{"formula": "ordered Ga0.75Al0.25P", "sg": "P3m1", "case": "-1% uniaxial strain along [0001]", "xc": "HSE06@PBE", "computed band gap [eV]": 2.22}
{"formula": "SnTiS4", "sg": "P-3m1", "case": "+2.4% biaxial strain in the (0001) plane, other dimensions held", "xc": "GW (G0W0 from PBE)", "computed band gap [eV]": 1.20}
{"formula": "spinel cadmium indium oxide", "xc": "revPBE", "computed band gap [eV]": 0.99}
{"formula": "Zr2HfO6", "sg": "P-3m1", "case": "at 4 GPa", "xc": "optB86b-vdW", "computed band gap [eV]": 3.43}
{"formula": "ordered Hf0.5Ti0.5O2", "sg": "P-4m2", "case": "on the lattice of HfZrO4", "xc": "LDA", "computed band gap [eV]": 2.00, "lab value": "Hf0.5Ti0.5O2 (orthorhombic, Pbcn): optical gap = 3.42 eV (film, as deposited, indirect allowed transition, XPS Hf:Ti 0.48:0.52, optical absorption)"}
{"formula": "In2Al5As5Sb2", "sg": "R3m", "case": "+1% biaxial strain in the (0001) plane", "xc": "PBE", "computed band gap [eV]": 0.23}
{"formula": "In5Y3N8", "sg": "Cmm2", "case": "+2.4% biaxial strain in the (001) plane", "xc": "LDA", "computed band gap [eV]": 0.86}
{"formula": "VTaO5", "sg": "Pmn21", "case": "on the lattice of TaNbO5", "xc": "RPBE", "computed band gap [eV]": 1.64}
{"formula": "ordered Ge0.5Si0.5S2", "sg": "I-4", "case": "+3% uniaxial strain along [001]", "xc": "GW (G0W0 from PBE)", "computed band gap [eV]": 3.75}
{"formula": "2H-tungsten(IV) selenide", "sg": "P63/mmc", "case": "+2.4% biaxial strain in the (0001) plane", "xc": "PBE0@PBE", "computed band gap [eV]": 1.89, "lab value": "WSe2 (P63/mmc): band gap = 1.2 eV (n-type)"}
{"formula": "corundum-type Ta2Mg4O9", "sg": "P-3c1", "case": "-1.2% biaxial strain in the (11-20) plane", "xc": "HSE06@PBE", "computed band gap [eV]": 6.07}
{"formula": "SnMgAs2", "sg": "R3m", "xc": "HSEsol", "computed band gap [eV]": 0.00}
{"formula": "Al2CO", "sg": "P-6m2", "xc": "LDA", "computed band gap [eV]": 1.67}
{"formula": "ZnCaAsF", "sg": "P-6m2", "case": "at 6 GPa", "xc": "HSEsol", "computed band gap [eV]": 1.60}
{"formula": "GeSb2Se2Te2", "sg": "R-3m", "case": "at 1 GPa", "xc": "PBE", "computed band gap [eV]": 0.00}
{"formula": "Pt3Co3Fe2", "sg": "P4mm", "case": "+0.5% uniaxial strain along [100]", "xc": "PBEsol", "computed band gap [eV]": 0.00}
{"formula": "Rb6OBr4", "sg": "R-3c", "case": "on the lattice of Cs6OBr4", "xc": "HSE06+D3(BJ)", "computed band gap [eV]": 2.57}
{"formula": "Ir2RuSi6", "sg": "I4/mmm", "xc": "RPBE", "computed band gap [eV]": 0.00}
{"formula": "chalcopyrite In0.5Ga0.5P", "sg": "I-42d", "case": "-3% biaxial strain in the (001) plane", "xc": "rev-vdW-DF2", "computed band gap [eV]": 1.13, "lab value": "In0.5Ga0.5P (phase not stated): band gap = 1.83 eV (p-type)"}
{"formula": "HgCsAs3O6", "sg": "R3", "case": "+2% biaxial strain in the (0001) plane, other dimensions held", "xc": "PBEsol", "computed band gap [eV]": 1.33}
{"formula": "CuNa3O3", "sg": "P42/mnm", "xc": "PBE", "computed band gap [eV]": 1.36}
{"formula": "ordered Mg0.25Zn0.75O", "sg": "Amm2", "xc": "GLLB-SC", "computed band gap [eV]": 3.14, "lab value": "Mg0.25Zn0.75O (alloy, wurtzite, P63mc): band gap = 3.8 eV (film, 300 K, optical absorption)"}
{"formula": "PdCuSn2", "sg": "Pnnm", "case": "on the lattice of AuCuSn2", "xc": "LDA", "computed band gap [eV]": 0.00}
{"formula": "WZr2Hf2C5", "sg": "R-3m", "xc": "PBE", "computed band gap [eV]": 0.00}
{"formula": "CsRbCl2", "sg": "R-3m", "xc": "HSE06@PBE", "computed band gap [eV]": 6.09}
{"formula": "Mg2Cd2S3Se", "sg": "Pmm2", "xc": "MS2", "computed band gap [eV]": 2.20}
{"formula": "ordered Ga0.625Al0.375N", "sg": "P3m1", "xc": "HSE06@PBE", "computed band gap [eV]": 3.83}
{"formula": "Sn2TiS2Se4", "sg": "P3m1", "xc": "HSE06", "computed band gap [eV]": 0.59}
{"formula": "ReSTe", "sg": "F-43m", "case": "-0.75% biaxial strain in the (001) plane", "xc": "PBE", "remark": "doubtful: the gap is so narrow that the bands may be crossed or inverted", "computed band gap [eV]": 0.04}
{"formula": "vanadium aluminium carbide MAX phase", "case": "at 3 GPa", "xc": "r2SCAN", "computed band gap [eV]": 0.00, "lab value": "V2AlC (MAX phase, P63/mmc) at ambient pressure: band gap = 0 eV (a metal, no gap)"}
{"formula": "VLiSe2", "sg": "R-3m", "case": "at 6 GPa", "xc": "PBEsol", "computed band gap [eV]": 0.00}
{"formula": "In2Sb2Se3Te3", "sg": "R3m", "xc": "PBE+D3(BJ)", "remark": "doubtful: the gap is so narrow that the bands may be crossed or inverted", "computed band gap [eV]": 0.04}